{"formula": "hexagonal RbScO2", "sg": "#194", "case": "under 3 GPa pressure", "xc": "DD-RSH-CAM", "calculated minimum vertical band gap [eV]": 7.261}
{"formula": "Zr3MnO", "sg": "Pm-3m", "xc": "rSCAN", "total magnetic moment per atom [Bohr magnetons per atom]": 0.56}
{"formula": "Sb2Se2Te", "sg": "R3m", "xc": "r²SCAN+rVV10", "unit-cell edge length a [Å]": 4.118, "cell length c [Å]": 29.57, "density [g/cm^3]": 6.070, "average nearest-neighbor distance [Å]": 2.907, "measured": "a = 4.112, c = 29.495 Å (diffraction)"}
{"formula": "monoclinic Ga3NSbAs", "sg": "#9", "xc": "vdW-DF3-opt1", "calculated energy gap [eV]": 0.00}
{"formula": "CsCl-type MnRh", "case": "(110) biaxial strain, ε = +1.6%", "xc": "SCAN+rVV10", "total magnetic moment per atom [Bohr magnetons per atom]": 2.07}
{"formula": "tetragonal barium peroxide", "sg": "#139", "xc": "r²SCAN", "remark": "doubtful: two programs disagree under PBEsol", "cell length c [Å]": 6.857, "shortest Ba–neighbor distance in the first coordination shell [Å]": 2.688, "measured": "c = 6.841 Å (CaC2 type)"}
{"formula": "RbTlS2", "sg": "P-6m2", "xc": "PBEsol", "static dielectric constant ε0": 10.6}
{"formula": "indium vanadate-V", "xc": "r²SCAN", "static dielectric constant ε0": 29.8}
{"formula": "monoclinic ordered CaCd0.5Zn0.5SeS", "sg": "#5", "xc": "r²SCAN", "remark": "without LO-TO splitting", "highest-frequency Γ mode without LO–TO splitting [cm-1]": 283}
{"formula": "tetragonal CaPtSiGe2", "sg": "#107", "xc": "PET-OMat-S (machine-learned potential)", "remark": "without LO-TO splitting", "highest-frequency Γ mode without LO–TO splitting [cm-1]": 380}
{"formula": "tetragonal ordered Mg0.5Zn0.5Se0.25Te0.75", "sg": "#115", "xc": "PBEsol", "volume per atom [Å^3/atom]": 29.0}
{"formula": "tetragonal ordered Nb0.75Ta0.25Mo", "sg": "#123", "xc": "rMS-RPBEl", "mean density of states in a window of roughly ±0.2 eV centred on EF [states/eV per atom]": 0.579}
{"formula": "cubic MgZrCuAg", "sg": "#216", "xc": "LDA", "volume per atom [Å^3/atom]": 16.6}
{"formula": "cubic LiLuC", "sg": "#216", "xc": "PET-OMAD-S+D3(BJ) (machine-learned potential)", "B0 [GPa]": 168}
{"formula": "monoclinic ordered Mg0.4Zn0.4Cd0.2S", "sg": "#8", "xc": "r²SCAN", "electron effective mass m* [m0]": 0.23}
{"formula": "rhombohedral bismuth", "xc": "PET-OMAD-S (machine-learned potential)", "volume per atom [Å^3/atom]": 34.4, "measured": "volume 35.39 Å³/atom (diffraction)"}